Calculated properties

At the rVV10 level, TiPtS2Se2 in C2/m shows an atomic volume of 21 Å³/atom. Measurements on PbTiO3 (P4mm) at ambient pressure find a volume of 12.67 Å³/atom (158 K, diffraction). At the CHGNet 0.3.0 (machine-learned potential) level, cubic lead titanate (under an applied pressure of 5 GPa) shows an atomic volume of 12 Å³/atom. At the MACE-MPA-0 (machine-learned potential) level, L12 FePd₃ shows an atomic volume of 15 Å³/atom. At the PET-MAD-S 1.6 (machine-learned potential) level, Ba₃WS₆ in Fm3̄m shows an atomic volume of 29 Å³/atom. At the LAK level, CdHg₂Se₃ in P3m1 shows an atomic volume of 31 Å³/atom. According to PBEsol, PtAu in R3̄m has an atomic volume of 16 Å³/atom. According to r2SCAN, vacancy-ordered double perovskite Cs2SnBr6 in Fm-3m has an atomic volume of 37 Å³/atom. Experiment gives HfSiSe (P4/nmm) a volume of 18.27 Å³/atom (diffraction). At the PBEsol level, hafnium silicon selenide in P4/nmm shows an atomic volume of 18 Å³/atom. At the PBEsol level, Mo₆PtAl in Pm3̄ (+0.8% isotropic strain within the (110) plane) shows an atomic volume of 15 Å³/atom. At the PBEsol level, Nb₄VC₅ in R3̄m (-1% isotropic strain within the (112̄0) plane) shows an atomic volume of 10 Å³/atom. According to r2SCAN, Ta₆CN₂ in P312 has an atomic volume of 13 Å³/atom. Measurements on NbC (Fm-3m) find a volume of 11.16 Å³/atom (diffraction). At the PBE level, B1 niobium carbide shows an atomic volume of 11 Å³/atom. According to PBEsol, SnPtS₄ in Imma has an atomic volume of 22 Å³/atom. At the PBE level, LaPt3B in Pm-3m (at 4 GPa) shows an atomic volume of 17 Å³/atom. At the PET-OMat-S (machine-learned potential) level, Co₂PCl in P4̄m2 shows an atomic volume of 15 Å³/atom. According to PBE, Al₂NP in P3m1 has an atomic volume of 15 Å³/atom. At the PBEsol level, InBPAs in P222₁ shows an atomic volume of 19 Å³/atom. At the CHGNet 0.3.0 (machine-learned potential) level, ordered Sn₀.₅Ge₀.₅O₂ in Cmmm shows an atomic volume of 11 Å³/atom. At the PBE level, CoNi₇Si₄ in P3̄m1 shows an atomic volume of 11 Å³/atom. At the PBE+U level, CdVGeO₅ in C2/c shows an atomic volume of 12 Å³/atom. At the PBE level, ordered Mg₀.₆Zn₀.₄O in I4/mmm (under an applied pressure of 20 GPa) shows an atomic volume of 9 Å³/atom. At the AM05 level, MoAlN2 in P3m1 shows an atomic volume of 11 Å³/atom. Experimentally, AgZn (Pm-3m) has a volume of 15.72 Å³/atom (diffraction). At the PBE level, beta′-AgZn in Pm3̄m shows an atomic volume of 16 Å³/atom. At the PET-OMAD-S (machine-learned potential) level, Sn₃Si₂C₃ in Amm2 (under an applied pressure of 9 GPa) shows an atomic volume of 16 Å³/atom. At the PBE level, NiIn₃ in P4/mmm shows an atomic volume of 22 Å³/atom. According to Stillinger-Weber (force field), CdZn6Se3Te4 in R3m (+2% biaxial strain in the (0001) plane) has an atomic volume of 27 Å³/atom. Experimentally, Ni (Fm-3m) has a volume of 10.94 Å³/atom (293 K, diffraction). At the LDA level, Ni in Fm-3m shows an atomic volume of 10 Å³/atom. Experimentally, Si3N4 (P63/m) has a volume of 10.40 Å³/atom (295 K, diffraction). At the PET-OMat-S (machine-learned potential) level, β-silicon nitride (initialized in the P63/m phase) shows an atomic volume of 11 Å³/atom. According to PBE, InScNAs in P3m1 has an atomic volume of 21 Å³/atom. According to PET-OMAD-S (machine-learned potential), HfZr₂TiO₈ in P2 has an atomic volume of 13 Å³/atom. At the PET-OMAD-S (machine-learned potential) level, Pb2HfSnO6 in P4/mmm (at 15 GPa) shows an atomic volume of 13 Å³/atom. According to MACE-MPA-0 (machine-learned potential), Al₄HfZrC₅ in R3m has an atomic volume of 12 Å³/atom.